DFT results

Mg₃O₂Se (space group P3̄m1, trigonal)
functional: DFT (PBE)
calculated E_g: 0.00 eV

Mg₅Au (space group R32, rhombohedral)
functional: r2SCAN meta-GGA
calculated E_g: 0.00 eV

VSi2, (0001) film, about 10 Å thick
functional: r2SCAN meta-GGA
calculated E_g: 0.00 eV

orthorhombic germanium monosulfide, 2D sheet, 3 monolayers
functional: vdW-DF-C09
calculated E_g: 1.12 eV
experiment: GeS (Pnma): band gap = 1.6 eV (nanostructure, 60 layers, absorption edge)